vdW-DF-cx run on hcp Ru in P6_3/mmc finished: longitudinal acoustic velocity (vL) = 7.08 km s⁻¹, transverse sound speed cT = 4.12 km s⁻¹, θD = 573 K; vs measured: longitudinal speed of sound = 6530 m/s, transverse speed of sound = 3.93 km/s (single crystal, 295 K), Debye temperature = 555 K (compiled low-temperature limit)
vdW-DF-cx run on Zn2MoO4(SeO3) in P21 finished: volume per atom = 14 Å³/atom; vs measured: volume = 13.87 Å³/atom (293 K, diffraction)
PBE0 run on trirutile NiTa2O6 finished: lattice constant a = 4.728 Å, cell parameter along the c axis = 9.103 Å; vs measured: a = 4.71, c = 9.12 Å (tetragonal, FeTa2O6 type)
r2SCAN+D4 run on B1 CrN (remark: without LO-TO splitting) finished: highest Γ-point phonon frequency = 390 1/cm; vs measured: CrN (Fm-3m): highest zone-centre phonon = 403 cm⁻¹ (film, 300 K, far-infrared ellipsometry)